In the lab, ZrBaS3 (Pnma) shows a band gap of 1.81 eV (distorted perovskite, ceramic, 300 K, photoluminescence).
Task: estimate the LC-ωPBE result for perovskite ZrBaS3 [Pnma, #62] (geometry from r2SCAN plus rVV10 nonlocal correlation).
Answer: theoretical band gap 6.33 eV

Task: estimate the PBE0 result for Fe2BP3O12 [P63/m, #176] (using the r2SCAN+U-optimized structure).
Answer: theoretical band gap 4.89 eV